Computed values

Within LAK, BeTeO₄ [I-4, #82] is found to have a K_0 of 25 GPa.
Within PET-OMat-S+D3(BJ) (machine-learned potential), In3GaSe3S [P3m1] is found to have a K_0 of 30 GPa.
ScInSi₂O₇ [C2, #5] was studied in DFT (r2SCAN), where its K_0 equals 171 GPa.
Within MACE-MPA-0 (machine-learned potential), LiAg₂Sn [P4₂/mmc, #131] is found to have a K_0 of 53 GPa.
hcp iridium was studied in PET-OMat-S (machine-learned potential), where its K_0 equals 335 GPa. Experimentally, Ir (fcc, Fm-3m) has a bulk modulus of 355 GPa (300 K).
Within r2SCAN+D4, gallium(III) phosphide is found to have a K_0 of 93 GPa. As measured, it has a bulk modulus of 89.8 GPa (adiabatic, ultrasonic).
Within Stillinger-Weber (force field), ordered HgSe₀.₅Te₀.₅ [P3m1, #156] is found to have a K_0 of 46 GPa.
Within MACE-MPA-0 (machine-learned potential), Cd₂Mg₂S₃Se [P3m1, #156] is found to have a K_0 of 49 GPa.
Within DFT (LDA), rock-salt SnS [Fm-3m] (on the lattice of SnSe) is found to have a K_0 of 42 GPa. In experiments on SnS (Pnma), the bulk modulus is 36.6 GPa (synchrotron powder XRD under pressure).
ZrNi₃ [Pm-3m, #221] was studied in DFT (LDA), where its K_0 equals 215 GPa.
ordered WSe₁.₅Te₀.₅ [P-6m2, #187] (ordering with P3m1 symmetry, 15% of pairs unlike) was studied in PET-MAD-S 1.6+D3(BJ) (machine-learned potential), where its K_0 equals 45 GPa.
Within DFT (r2SCAN), AlGa₂P₃ [P3m1, #156] is found to have a K_0 of 89 GPa.
Within PET-OMat-S (machine-learned potential), HfTiV₂Si₄ [Pm, #6] is found to have a K_0 of 155 GPa.
Within DFT-PBE, BaMg₂Bi₂ [P-3m1, #164] is found to have a K_0 of 32 GPa.
rutile stannic oxide was studied in DFT (r2SCAN), where its K_0 equals 215 GPa. Measurements on it find a bulk modulus of 211.73 GPa (rutile, 298 K, isothermal, Hill average from single-crystal constants, ultrasonic pulse).
Within PET-OMat-S (machine-learned potential), Co2Cu3Al2 [R3m] is found to have a K_0 of 133 GPa.